Calculated properties

* zinc-blende SiGe in F-43m, (110) surface, 15.7 Å film, hydrogen-capped: HSE06@PBE calculated band gap 1.43 eV [observed: Si0.5Ge0.5 (alloy, amorphous): optical gap = 1.43 eV (film, hydrogenated a-Si,Ge:H, about 50 at.% Ge, magnetron sputtered, Tauc plot)]
* PbFCl-type BaFCl (100) surface, 11.1 Å film: HSE06@PBE calculated band gap 6.19 eV
* AlBr3 in C2/m, 2D form, 1 layer: PBE+D3(BJ) calculated band gap 4.02 eV
* ZB InP (110) surface, 12.6 Å film: HSE06@PBE calculated band gap 1.60 eV [observed: bulk InP (F-43m): band gap = 1.42 eV (Varshni fit to 0 K)]
* MoTe2, sheet: DFT (r2SCAN) calculated band gap 1.12 eV
* ordered Cd0.6Hg0.2Zn0.2Te (010) surface in Cm, 6.8 Å film: HSE06@PBE calculated band gap 2.09 eV
* ordered Al0.5In0.5N in P4/mmm: revTPSS calculated band gap 1.29 eV [observed: Al0.5In0.5N (alloy, wurtzite, P63mc): optical gap = 2.56 eV (film, sputtered on sapphire, degenerate n-type 10^20-10^21 cm-3, Burstein-Moss shifted)]
* BiSbS3 in C2/m: PBE+rVV10L calculated band gap 0.48 eV